Calculated properties

1. Zn₂AsBr (No. 160), (112̄0) slab, 8.1 Å slab: DFT (LDA) IP 5.47 eV
2. Li2SnN2 (P-3m1), (11-20) surface, 8.1 Å film: PBE+D3(BJ) IP 4.27 eV
3. KBiS2 (R-3m), (10-10) surface, 7.2 Å film: PBE+D3 IP 4.18 eV
4. alpha-GeTe (R3m), (11-20) surface, 12.7 Å film: MS2 IP 4.89 eV
5. BaCl₂, slab cut parallel to the (001) plane, with a thickness of about 9 Å: DFT (LDA) IP 7.06 eV
6. alpha-GeSe (Pnma), sheet, 3 layers: DFT (r2SCAN) IP 4.72 eV; vs experiment: GeSe (orthorhombic layered, Pnma): ionisation energy = 5.48 eV (XPS)
7. Ge₂N₂O (No. 36), (010) slab, 5.8 Å slab: DFT-PBEsol IP 6.46 eV
8. In₃Cu₅O₄ (No. 3), (100) slab, 4.5 Å slab: DFT (r2SCAN) IP 4.40 eV